Q: What does DFT (r2SCAN) give for MgNb12PbSi4C6 [P-6]?
A: The density is 7.26 g/cm³, the energy relative to the most stable decomposition products is 142 meV per atom, the E_coh per atom is 6.60 eV/atom and the density of states at the Fermi level is 0.39 per eV per atom.

Task: estimate the DFT (r2SCAN) result for Bi3CrGeVO12 [P21/m].
Answer: modulus of rigidity 25 GPa and Young's modulus (Y) 61 GPa

Q: What does DFT (r2SCAN) give for Sc2CI [P63/mmc]?
A: The magnetization M is 0.00 μ_B/atom.

Q: What does r²SCAN+rVV10 give for the (101) surface of chalcopyrite ZnSiP2 [I-42d]?
A: The surface energy per unit area is 1.21 J/m^2.

Q: What does DFT (r2SCAN) give for Ga6CoSr [P4/mmm]?
A: The E_form is -0.32 eV/atom.

In the lab, Al2Ti (Cmmm) shows a volume of 16.09 Å³/atom (diffraction).
Task: estimate the OFR2 result for Al2Ti [I41/amd].
Answer: V/N 15.6 A^3/atom

Task: estimate the hybrid DFT (HSE06) result for LuMoP3O12 [R3c].
Answer: calculated E_g^dir 2.63 eV

Q: What does DFT (r2SCAN) give for a (210)-oriented surface of MnP-type MoAs?
A: The surface energy per unit area is 1.40 J/m^2.

Task: estimate the DFT (r2SCAN) result for CoThC [P42/mmc].
Answer: modulus of rigidity 44 GPa and Young's modulus (Y) 120 GPa

Q: What does DFT (r2SCAN) give for Au3Li4K2 [I4/mmm]?
A: The bulk modulus B_0 is 17 GPa.

Q: What does DFT (r2SCAN) give for Zr2ScCsN4 [R-3m]?
A: The magnetization M is 0.00 μ_B/atom.

Q: What does DFT (r2SCAN) give for AlPt2 [Pnma]?
A: The V/N is 14.6 A^3/atom.